Computed values

[DFT-r2SCAN] B19 PdZr: formation energy from the elements = -0.62 eV atom⁻¹ [measured: PdZr (Cm): formation enthalpy -122.6 kJ/mol (high-temperature mixing calorimetry at 1400 K)]
[r2SCAN+rVV10] TlPb2AcBr8 [P2/m]: formation energy from the elements = -1.39 eV atom⁻¹
[DFT-r2SCAN] orthorhombic In4HfMg2 [Cmmm]: formation energy from the elements = -0.14 eV atom⁻¹
[r2SCAN+rVV10] Ca2PBr [R-3m]: formation energy from the elements = -1.81 eV atom⁻¹
[r2SCAN+rVV10] monoclinic ScTl2NaCl6 [P2_1/c]: formation energy from the elements = -1.96 eV atom⁻¹
[DFT-r2SCAN] Sc5Rh6In [Immm]: formation energy from the elements = -1.02 eV atom⁻¹
[DFT-r2SCAN] tetragonal InSc2YC [P4/mmm]: formation energy from the elements = -0.74 eV atom⁻¹
[DFT-r2SCAN] hexagonal ZnBaSi [P6_3/mmc]: formation energy from the elements = -0.47 eV atom⁻¹
[DFT-r2SCAN] YSc4Rh5 [P4/mmm]: formation energy from the elements = -1.02 eV atom⁻¹
[DFT-r2SCAN] rhombohedral Pt6Sr2BSb [R-3m]: formation energy from the elements = -0.74 eV atom⁻¹
[DFT-r2SCAN] orthorhombic PdTlCsF6 [Imma]: formation energy from the elements = -2.01 eV atom⁻¹
[DFT-r2SCAN] monoclinic OsYSr2O6 [P2_1/c]: formation energy from the elements = -2.75 eV atom⁻¹
[DFT-r2SCAN] tetragonal Ir4CoV4 [I4/mmm]: formation energy from the elements = -0.42 eV atom⁻¹
[DFT-r2SCAN] cubic CuTlFr2F6 [Fm-3m]: formation energy from the elements = -2.34 eV atom⁻¹
[r2SCAN+U] FrCrMo2O8 [P-3m1]: formation energy from the elements = -2.13 eV atom⁻¹
[DFT-r2SCAN] monoclinic NpNa2N3 [C2/m]: formation energy from the elements = -0.76 eV atom⁻¹
[DFT-r2SCAN] ZrPdAgIn [F-43m]: formation energy from the elements = -0.47 eV atom⁻¹
[r2SCAN+rVV10] orthorhombic CuLaSrSe3 [Pnma]: formation energy from the elements = -1.83 eV atom⁻¹
[DFT-r2SCAN] orthorhombic GaTiGe [Cmcm]: formation energy from the elements = -0.45 eV atom⁻¹
[DFT-r2SCAN] orthorhombic Bi3Ti2Sb [Fmm2]: formation energy from the elements = -0.22 eV atom⁻¹
[DFT-r2SCAN] trigonal Pu2YRb3O9 [P3m1]: formation energy from the elements = -2.71 eV atom⁻¹
[r2SCAN+U] triclinic Co2BaSbF8 [P-1]: formation energy from the elements = -2.51 eV atom⁻¹
[r2SCAN+rVV10] triclinic Tl2Rb4S5 [P-1]: formation energy from the elements = -0.97 eV atom⁻¹
[r2SCAN+rVV10] C14H14F2N2NiO10S2 [P-1]: formation energy from the elements = -0.59 eV atom⁻¹